Simulation summary

1. Fr2TlGaCl6 (Fm-3m): HSE06 hybrid DFT volume 33 Å³/atom
2. 1T-PdSe2 (P-3m1), +2% uniaxial strain along [0001]: r2SCAN meta-GGA volume 21 Å³/atom [measured: unstrained PdSe2 (Pbca): volume = 21.20 Å³/atom (diffraction)]
3. Mg2GeO4 (Fd-3m), -1% biaxial strain in the (001) plane: DFT (PBEsol) (remark: without LO-TO splitting) highest zone-center phonon 757 cm-1 [measured: unstrained Mg2GeO4 (Fd-3m): highest zone-centre phonon = 777 cm⁻¹ (powder, Raman)]
4. AuPbBi (F-43m): DFT (PBEsol) volume 28 Å³/atom
5. LaScO3 (P21/m, #11): DFT (PBEsol) formation energy -3.6 eV/atom
6. Ni2Te (Cmcm, #63), ε_biax = +1% in the (010) plane: r²SCAN+rVV10 longest distance from Te to its first shell of neighbours 2.479 Å, strain normal to the (010) plane -1.140 %
7. CaMgSbI (R-3m, #166): rVV10 elastic constant C13 13.07 GPa, elastic constant C33 33.23 GPa, elastic constant C44 10.61 GPa, Poisson's ratio (Hill average) 0.269
8. Y3PtAl3Si2 (P-62m, #189): r2SCAN meta-GGA resistivity at 300 K 62 μΩ cm
9. Hf2Sn3S10 (P-3m1, #164), sheared by +5.4% between the [11-20] and [0001] axes: optPBE-vdW calculated band gap 1.1 eV
10. MnHfO3 (R-3, #148): vdW-DF-cx (remark: doubtful: it includes the strain energy of another functional's geometry) formation energy -2.7 eV/atom
11. Cs5F4Cl (C2/m): r2SCAN meta-GGA lowest optical phonon at the zone centre (negative if imaginary) 34.19 cm⁻¹, mean electronic relative permittivity 2.309, long-wavelength refractive index (mean over directions) 1.520
12. HfZr2S2Se4 (P3m1), at 3 GPa: rVV10 calculated band gap 0.2 eV
13. In3Ga2B2As7 (R3m, #160), in the unit cell of In3Ga2B2P7: DFT (PBEsol) (remark: without LO-TO splitting) highest zone-center phonon 684 cm-1
14. VIr2Ni2 (C2/m, #12): PET-OMat-S (machine-learned potential) bulk modulus 255 GPa
15. HfRh2Zn (P4/mmm, #123): DFT (PBEsol) formation energy -0.8 eV/atom
16. AlB2-type TiB2: r²SCAN+SOC volume 9 Å³/atom [measured: volume = 8.55 Å³/atom (diffraction)]